Calculated properties

compound & symmetry & system & method & remark & result & experimental value \\
\hline
BiCoO$_2$S & P4mm & - & r2SCAN+rVV10 & doubtful & density of states within about 0.2 eV of the Fermi level 0.356 states/eV per atom & - \\
AuPO$_2$ & R-3m & - & PBE & doubtful & density of states within about 0.2 eV of the Fermi level 0.070 states/eV per atom & - \\
LiLa2RuO6 & P21/c & -1.5% biaxial strain in the (010) plane & vdW-DF2 & - & hole mass (harmonic mean over directions) 2.335 m_e; largest spin moment on one atom 1.792 μB & unstrained LiLa2RuO6 (P21/c): ordered moment = 2.2 μB (for Ru, give or take 0.2, by neutron diffraction) \\
LaYAl2O6 & I-42m & +1.6% uniaxial strain along [100], other dimensions held & SevenNet-0 (machine-learned potential) & - & energy relative to the unstrained cell 2.528 meV/atom; uniaxial stress, positive in tension 4.633 GPa & - \\
RhPd & P4/mmm & fixed CoPd cell & AM05 & - & density of states within about 0.2 eV of the Fermi level 1.512 states/eV per atom; mean Fermi velocity 4.014 10⁵ m/s & - \\
TiMo$_3$N$_2$ & Imm2 & [010], [100] shear strain component = +0.75% & PET-MAD-S 1.6 (machine-learned potential) & - & energy relative to the unstrained cell 0.266 meV/atom; shear stress 0.962 GPa & - \\
InSbTe$_3$ & - & 2D sheet & PBE+D3 & doubtful & electron affinity 4.55 eV & - \\
LiAgCl$_2$ & R-3m & - & r2SCAN & - & energy of formation -1.34 eV/atom & - \\
AgTaO3 & R-3c & +4.5% uniaxial strain along [1-100], other dimensions held & LDA & - & calculated band gap 1.69 eV & - \\
Nb$_2$CGe & P6$_3$/mmc & fixed Nb$_2$CIn cell & r2SCAN+SOC & - & density of states within about 0.2 eV of the Fermi level 0.508 states/eV per atom & - \\
SrCd2As2 & P-3m1 & on the lattice of CaCd2As2 & LDA & doubtful: the gap is so narrow that the bands may be crossed or inverted & calculated smallest direct gap 0.119 eV & - \\
2H-CuInO$_2$ & P6$_3$/mmc & +1.6% biaxial strain parallel to (11-20) & PET-MAD-S 1.6+D3(BJ) (machine-learned potential) & - & energy relative to the unstrained cell 5.813 meV/atom; mean in-plane stress, positive in tension 4.258 GPa & - \\
α-NaFeO2-type LiInSe$_2$ & - & - & PBE0@PBE & - & calculated band gap 2.20 eV & LiInSe2 (Pna21): band gap = 2.86 eV \\
ordered MgS$_{0.2}$Te$_{0.8}$ & R3m & - & SevenNet-l3i5 (machine-learned potential) & without LO-TO splitting & top optical phonon 323 cm-1 & - \\
AuAgPdSn & P3m1 & - & PET-OMat-S (machine-learned potential) & - & volume 21.5 Å³/atom & - \\
Mn2Fe3CoNi4 & P4mm & - & MACE-MPA-0 (machine-learned potential) & - & shear modulus (Hill average) 76.53 GPa; Young's modulus (Hill average) 192.1 GPa; elastic constant C11 234.5 GPa; elastic constant C12 14.87 GPa; elastic constant C13 120.6 GPa; elastic constant C33 250.0 GPa & - \\
Zr$_3$Ge$_3$N$_8$ & Imm2 & uniaxial [001] strain of +2% & HSE06@PBE & - & calculated band gap 1.76 eV & - \\
TaTi$_2$VSi$_4$ & Pmmm & -3.6% biaxial strain parallel to (001) & PBE & - & lattice constant a 3.399 Å; lattice constant b 4.268 Å; lattice constant c 7.768 Å; density 6.483 g/cm³; mean distance to the nearest neighbour 2.559 Å; shortest distance from Si to its first shell of neighbours 2.536 Å & - \\
ordered Si$_{0.5}$Ge$_{0.125}$Sn$_{0.375}$ & Cm & -4.5% biaxial strain parallel to (001) & r2SCAN & - & volume 24.2 Å³/atom & - \\
Ga5P2As3 & I-4m2 & +1% uniaxial strain along [100], other dimensions held & PBE & - & calculated band gap 0.55 eV & unstrained GaAs0.6P0.4 (alloy, F-43m): band gap = 1.91 eV (300 K) \\
ordered Al$_{0.5}$Ga$_{0.5}$Sb$_{0.25}$As$_{0.75}$ & Pm & - & GFN1-xTB (tight binding) & - & volume 23.8 Å³/atom & - \\
vacancy-ordered double perovskite Rb$_2$TeCl$_6$ & - & -3.6% biaxial strain parallel to (001) & PBE & - & static permittivity 9.8 & - \\
HFeSe$_2$ & Cmcm & - & PBEsol & - & volume 15.9 Å³/atom & - \\
TiNb4CN4 & C2/m & +1% uniaxial strain along [100] & PET-OMat-S (machine-learned potential) & - & energy relative to the unstrained cell 0.934 meV/atom; uniaxial stress, positive in tension 2.673 GPa & - \\